Simulation summary

- Hg9Lu2Ge4F24 (space group P-1, no. 2): r2SCAN+D4 net spin moment 0.0 Bohr magnetons per atom
- rhodium ditelluride (space group Pnnm, no. 58): r2SCAN+rVV10 density 8.32 g/cm³, atomization energy per atom 4.04 eV atom⁻¹, DOS(EF) 0.753 per eV per atom; vs lab value: RhTe2 (pyrite, Pa-3): density 8.84 g/cm³ (polycrystal)
- Nowotny–Juza lithium zinc arsenide: r²SCAN density 4.75 g/cm³, formation energy ΔEcp relative to the most competing phases -123 meV per atom, atomization energy per atom 2.60 eV atom⁻¹; vs lab value: density 4.58 g/cm³ (zincblende)
- Ag2PdWS4 (space group P-42m): HSE06 calculated bandgap 1.6 eV
- Mg2AgLuS4 (space group Cmmm, no. 65): r²SCAN shear modulus of elasticity 36 GPa, elastic modulus (E) 94 GPa
- Bi3Te (space group P-3m1): r2SCAN+rVV10 plasma frequency ωp along a 3.71 eV, plasma frequency along the b axis 3.71 eV, plasma frequency for light polarized along c 3.57 eV, plasma frequency maximized over polarization directions 3.71 eV
- Sc2SrS4 (space group Pnma, no. 62): r2SCAN+rVV10 bulk elastic modulus 78 GPa
- ZnLiGe (space group F-43m, no. 216): GGA-PBEsol shear modulus of elasticity 21 GPa, elastic modulus (E) 56 GPa
- NaCs2P3O6S3 (space group P2_13, no. 198): r²SCAN net spin moment 0.0 Bohr magnetons per atom
- YSiS3(0001) (space group R-3, no. 148): r²SCAN surface energy σ 0.0 J/m2
- W6BaBr3Cl11 (space group P1, no. 1): HSE06 lattice contribution to the thermal conductivity at 300 K, maximum over all directions (Boltzmann transport, HSE06) 0.30 W/m-K
- CdLuCsSe3 (space group Cmcm, no. 63): HSEsol calculated bandgap 3.0 eV
- As2S (space group Cmcm, no. 63): r2SCAN+rVV10 density 3.95 g/cm³, atomization energy per atom 3.10 eV atom⁻¹
- orthorhombic CaGe2O5: r2SCANh calculated bandgap 4.8 eV
- Ta6CsS8 (space group P-6, no. 174): GGA-PBEsol net spin moment 0.0 Bohr magnetons per atom
- silicon(IV) oxide (space group I-42d, no. 122), pH: 7: a Pourbaix diagram (r2SCAN, with tabulated energies of ions and oxides) Gibbs free energy relative to the stable Pourbaix phases at 1.23 V and pH 7 0.05 eV atom⁻¹, fraction of non-O, non-H atoms dissolved or released as gas at pH 7 and 1.23 V 100 %, PBR based on oxygen-containing solid products (pH 7, 1.23 V) 0.0
- CuLaTeSe (space group P2_1/c, no. 14): r2SCAN's bands fitted to HSE06's (with spin-orbit coupling) input bandgap (HSE06+SOC) 0.81 eV
- NaAlSb4 (space group Pnma), temperature: 300: Boltzmann equation in r2SCAN+rVV10 average lattice thermal conductivity at 300 K from the Boltzmann transport equation with r2SCAN 0.86 W/m-K, lattice thermal conductivity along the least conductive direction at 300 K (BTE, r2SCAN) 0.47 W/m-K, max-to-min anisotropy ratio of the phonon thermal conductivity at 300 K from r²SCAN BTE calculations 3.41, mean fractional phonon linewidth at T = 300 K from r²SCAN Boltzmann transport calculations 3.70 %, fractional contribution of intermode tunnelling to κph at T = 300 K from the phonon Boltzmann equation in r2SCAN 13.07 %
- rutile titanium(IV) oxide, temperature: 900, bands: hse06, carriers: holes, doping: 19: AMSET without the carriers' screening of phonons (r2SCAN's bands fitted to HSE06's, with spin-orbit coupling) μp at 900 K from AMSET 2 cm2/V·s, hole mobility μh at 900 K along the second-highest-mobility axis (AMSET) 2 cm2/V·s, polar optical phonon (POP) fraction of intrinsic hole scattering at 900 K 99 %, Fröhlich scattering rate for holes in the pristine material at 900 K 508.4 per ps, AMSET-calculated mobility at 900 K for a hole concentration of 10¹⁹ cm⁻³ 2 cm2/V·s, σ (p = 10¹⁹ cm⁻³, 900 K, AMSET) 3 S/cm
- Rh2FeO4 (space group I4_1/amd, no. 141): r2SCAN+U max. atomic moment 3.33 μB, μ0M 0.00 T, lowest energy among non-FM spin configurations, referenced to FM -7 meV per magnetic atom
- NiMg3O4 (space group Pm-3m, no. 221), double counting: following, kelvin: 600: r2SCAN+DMFT at 600 K, paramagnetic PM-state E_gap (DMFT) 5.4 eV, maximum single-axis long-lived local moment of the paramagnetic phase from DMFT 1.87 μB, maximum instantaneous local moment along a single axis (DMFT) 1.90 μB
- Mn4Sr7O15 (space group P2_1/c, no. 14): r2SCAN+U density 5.23 g/cm³, formation energy ΔEcp relative to the most competing phases -6 meV per atom
- DyKS2 (space group R-3m, no. 166): r²SCAN V/N 26 Å^3/atom; vs lab value: volume 25.68 Å³/atom (294 K, diffraction)
- Ir2Tb3Li (space group P-3m1, no. 164): r²SCAN density 11.63 g/cm³, DOS(EF) 0.45 per eV per atom
- AlMg2AgSe4 (space group I-42m, no. 121): HSE06 calculated lowest direct bandgap 2.95 eV
- beryllium diphosphide (space group I4_1/amd, no. 141): HSE06 heat of formation -0.3 eV atom⁻¹
- germanium(II) bromide (space group R-3m, no. 166): r2SCAN+D4 bulk elastic modulus 17 GPa
- LuCuO2 (space group P63/mmc): an optimally tuned hybrid with spin-orbit coupling calculated bandgap 4.7 eV
- PdBa3O4 (space group Cmcm, no. 63): r2SCAN+rVV10 density 6.34 g/cm³, formation energy ΔEcp relative to the most competing phases 91 meV per atom, atomization energy per atom 5.12 eV atom⁻¹
- ScGe3(211) (space group Pm-3m, no. 221): r²SCAN surface energy σ 0.5 J/m2
- Ba2Rb2O (space group P6_3/mmc, no. 194): r²SCAN density 3.07 g/cm³, formation energy ΔEcp relative to the most competing phases 274 meV per atom, atomization energy per atom 2.52 eV atom⁻¹, DOS(EF) 0.46 per eV per atom
- Mo2TaY5O16 (space group P2/c, no. 13): r²SCAN net spin moment 0.0 Bohr magnetons per atom